Simulation summary

1. rock-salt PbTe in Fm-3m, (001) surface, 9.7 Å film: PBEsol electron affinity (EA) 3.78 eV [experiment: PbTe (cubic, Fm-3m): electron affinity = 4.6 eV (298 K)]
2. fluorite-type cobalt disilicide(311) slab, 9.6 Å thick layer: revPBE (remark: doubtful: it includes the strain energy of another functional's geometry) surface energy γ 1.86 J m-2
3. Mg2ZnO3 in C2/m, monoclinic, neutral vacant oxygen site (next to 3 Mg and 3 Zn), biaxially strained by -1% in the (11-20) plane ({110} in cubic notation), cell of 24 atoms, elemental reference states: PBEsol formation energy E_f 5.31 eV
4. Li4Mg2AuGa in R3m, rhombohedral: SevenNet-l3i5 (machine-learned potential) volume per atom 17.4 Å³ per atom
5. C54-titanium disilicide(100) slab, 3.6 Å thick layer: r2SCAN electron work function 3.93 eV [experiment: TiSi2 (Fddd): work function = 3.95 eV]
6. W2SSe3 in C2/m, monoclinic, free-standing 2D crystal, 2L: PBE+D3(BJ) electron affinity (EA) 3.92 eV
7. Fe4Ni(010) slab in Fmmm, orthorhombic, 3.9 Å thick layer: PBEsol mean nearest-neighbor separation 2.377 angstrom, z_max − z_min of the slab's atomic positions 1.927 angstrom, minimum nearest-neighbour distance 2.330 angstrom
8. vanadium(III) oxychloride in Pmmn, orthorhombic, +1.5% biaxial strain in the (001) plane: HSE06 calculated largest gap near E_F 2.571 eV, calculated ε(lowest unoccupied) − ε(highest occupied) 2.571 eV, highest spin magnetic moment among all atomic sites 1.551 Bohr magnetons [experiment: unstrained VOCl (orthorhombic layered oxyhalide (FeOCl type), Pmmn): band gap = 2.0 eV (optical absorption); unstrained VOCl (orthorhombic, Pmmn): ordered moment = 1.48 μB (for V, 4 K)]
9. CoCu in R-3m, rhombohedral: PBEsol volume per atom 11.0 Å³ per atom
10. TiNbSi2 in Immm, Ta substituting for Nb, 1 in 8: PBE density of electronic states g(E) within roughly 0.4 eV on either side of the Fermi level 0.516 states/eV per atom
11. zinc-blende gallium phosphide in F-43m, cubic, tellurium-on-phosphorus substitution, on 1 of 16 sublattice sites: PBEsol a-axis lattice constant 5.473 angstrom, ⟨d_NN⟩ (dopant site, 4-fold coordination) 2.650 angstrom, relative change in volume per atom 2.112 %
12. potassium aluminum molybdate in P-3m1, trigonal, neutral molybdenum self-interstitial, 36-atom supercell: PBE maximum atomic displacement in the host lattice 0.898 angstrom